Calculated properties

Within GGA-PBE, B2CV2 (No. 166) (compare: mixture) is found to have a volume in PBE of 8.35 Å³ per atom and a formation energy in PBE of -0.585 eV per atom.
Within r²SCAN, NaErP2S6 (P-1) (remark: 4f moments left out) is found to have a magnetic moment of 0.0 μB/atom.
Measurements on Ca2CuO2Br2 (I4/mmm) find a volume of 18.52 Å³/atom (diffraction). Ca2CuO2Br2 (I4/mmm) was studied in r²SCAN, where its volume equals 19 Å³/atom.
Within r²SCAN, MgO6Sc2Si (No. 146) is found to have a formation energy of -3.3 eV/atom.
Within r2SCAN+D4, Mo2Se6Si (No. 3) is found to have a density of 4.88 g/cm³ and an energy above competing phases of 29 meV/atom.
Within r2SCAN+rVV10, Te3Th (No. 11) is found to have a formation energy of -1.1 eV/atom.
In experiments on ClCu (F-43m), the volume is 19.90 Å³/atom (diffraction). Within HSE, zinc-blende ClCu is found to have a volume of 20 Å³/atom.
Within r2SCAN+rVV10, CuO2PbTl (No. 2) is found to have a bulk modulus of 26 GPa.
H3Zr2 (No. 230) was studied in GGA-PBEsol, where its density equals 6.09 g/cm³ and its states at Fermi level equals 0.37 per eV per atom.
Within r²SCAN, Au2Mn6Pd (No. 139) is found to have a volume of 16 Å³/atom.
Experimentally, FeO6Sr2W (P21/c) has an ordered moment of 3.86 μB (for Fe, 10 K, neutron powder diffraction). Within r²SCAN, monoclinic FeO6Sr2W is found to have a largest atomic moment of 3.65 μB, a magnetisation of 0.38 T and a size of the spin polarisation at Fermi level of 100 %.
Within r2SCAN+D4, AgI (P63/mmc) is found to have a calculated excess of a free layer's least direct gap over its band gap of 0.00 eV, a depth of a free layer's highest filled level below the vacuum's of 6.14 eV, a step in the vacuum level across a free layer of 0.00 eV, a calculated excess of a free layer's band gap over the crystal's of 1.44 eV and a net moment of a free layer of 0 μB per nm².
When BeCo (Pm-3m) is measured, the volume is 8.85 Å³/atom (diffraction). BeCo (No. 221) (spin-unpolarized) was studied in GGA-PBE, where its volume equals 9 Å³/atom.
Cs2HfTe3 (No. 15) was studied in GGA-PBE, where its magnetic moment equals 0.0 μB/atom.
ScSi3Y (No. 69) was studied in r²SCAN, where its density equals 3.76 g/cm³, its energy above competing phases equals 63 meV/atom, its cohesive energy equals 5.10 eV/atom and its states at Fermi level equals 0.31 per eV per atom.
Within r2SCAN+U, F7PbV (No. 6) is found to have a density of 5.27 g/cm³ and an energy above competing phases of 47 meV/atom.